Computed values

When PN2F5 (Immm) is calculated with evGW@r2SCAN, the computed minimum direct energy gap is 14.34 eV. When MnGeO2 (Cmc21) (+1% biaxial strain in the (010) plane) is calculated with HSE06, the computed minimum direct energy gap is 2.769 eV and the largest single-site spin moment (m_max) is 4.479 Bohr magnetons. We ran RS-DDH on orthorhombic C₂H₆Br₅SeTa (#36) (P = 2 GPa) and found that its computed minimum direct energy gap is 3.385 eV. We ran HISS on monoclinic TiWO₅ (#15) and found that its computed minimum direct energy gap is 4.202 eV. We ran r²SCAN on orthorhombic ordered In₀.₆Ga₀.₄P₀.₄As₀.₆ (#44) (biaxially strained by -3.6% in the (010) plane) and found that its computed minimum direct energy gap is 0.609 eV. When monoclinic Bi₂ScSbTe₆ (#6) is calculated with r2SCAN0, the computed minimum direct energy gap is 1.839 eV. When monoclinic ordered Rb₀.₅Na₀.₅AgSe (#12) is calculated with GW (G0W0@r2SCAN), the computed minimum direct energy gap is 3.740 eV. As measured, Mg0.2Zn0.8O (alloy, Fm-3m) has a smallest direct gap of 4.73 eV (film, abstract says band gap). We ran HSE06 on orthorhombic ordered Mg₀.₂Zn₀.₈O (#71) (biaxially strained by +2% in the (001) plane) and found that its computed minimum direct energy gap is 2.912 eV. When InAl4As4Sb (I-4m2) is calculated with LAK, the computed minimum direct energy gap is 1.548 eV. As measured, GaP0.6As0.4 (alloy, F-43m) has a smallest direct gap of 2.16 eV (polycrystal, 1e+17 carriers per cm³, 300 K, electroreflectance). We ran HSEsol on monoclinic ordered GaP₀.₆As₀.₄ (#5) and found that its computed minimum direct energy gap is 2.109 eV and its median optical transition energy is 5.010 eV. We ran HSEsol on trigonal SbBr₃ (#162) and found that its computed minimum direct energy gap is 2.688 eV. When tetragonal ordered Sr₂Zn₀.₅Cd₀.₅Si₂OS₆ (#81) (ε = +3% along [100], all other strain components zero) is calculated with RS-DDH, the computed minimum direct energy gap is 5.020 eV. When monoclinic Cs₄Li₃AgTi₂Te₈ (#5) (biaxially strained by +1% in the (001) plane) is calculated with PBEsol, the computed minimum direct energy gap is 1.339 eV. We ran rSCAN on CsRbMgFeH6 (P3m1) and found that its computed minimum direct energy gap is 1.827 eV. Measurements on unstrained MgGeO3 (Pbca) find an optical gap of 5.68 eV (polycrystal, 295 K, diffuse reflectance). We ran PBEsol on ilmenite-type MgGeO₃ (#148) (ε = +1% along [0001], all other strain components zero) and found that its computed minimum direct energy gap is 4.011 eV. We ran r2SCANh on monoclinic KPbCoH₆ (#8) and found that its computed minimum direct energy gap is 2.864 eV. When tetragonal KPb₂F₅ (#139) is calculated with LDA, the computed minimum direct energy gap is 3.738 eV. When B2PSb (Pmc21) is calculated with HLE17, the computed minimum direct energy gap is 1.173 eV. We ran r²SCAN on orthorhombic LuCuO₃ (#57) and found that its computed minimum direct energy gap is 1.235 eV. We ran SCAN0 on Lu2CN2O2 (P-3m1) and found that its computed minimum direct energy gap is 6.019 eV. We ran DSH on MgAl₂O₄ spinel (#227) ([111] axis strained uniaxially by +0.75%) and found that its computed minimum direct energy gap is 8.955 eV and its median optical transition energy is 16.80 eV. We ran LDA on monoclinic C₆H₈Cl₂N₂Ni (#13) and found that its computed minimum direct energy gap is 0.608 eV. We ran HSE06 on tetragonal LaScAl₂O₆ (#123) (P = 9 GPa) and found that its computed minimum direct energy gap is 4.168 eV. When CF₄ phase II (P = 0.5 GPa) is calculated with r2SCAN+D4, the computed minimum direct energy gap is 10.50 eV. We ran DD-r2SCANH on Cs₂NaScCl₆ double perovskite (#225) (biaxially strained by +2% in the (001) plane) and found that its computed minimum direct energy gap is 7.736 eV. Measurements on CuNbO3 (C2/m) find a smallest direct gap of 2.09 eV (powder, diffuse reflectance). When CuNbO3 (C2/m) is calculated with GLLB-SC, the computed minimum direct energy gap is 3.008 eV. When WMo3S2Se6 (P3m1) is calculated with MGGAC, the computed minimum direct energy gap is 0.957 eV. We ran HISS on orthorhombic C₃H₅I₅NNb (#33) and found that its computed minimum direct energy gap is 1.917 eV. When monoclinic C₁₂H₁₂S₄ (#14) is calculated with optB88-vdW, the computed minimum direct energy gap is 1.449 eV. When tetragonal ordered Na₀.₅Li₀.₅Sn₂Cl₅ (#97) is calculated with vdW-DF-cx, the computed minimum direct energy gap is 2.834 eV. We ran DD-RSH-CAM on Cs2TaOI5 (I4mm) and found that its computed minimum direct energy gap is 3.051 eV. When trigonal CaSbAsO₆ (#162) (constrained to the SrSbAsO₆ lattice) is calculated with HSE06, the computed minimum direct energy gap is 4.577 eV.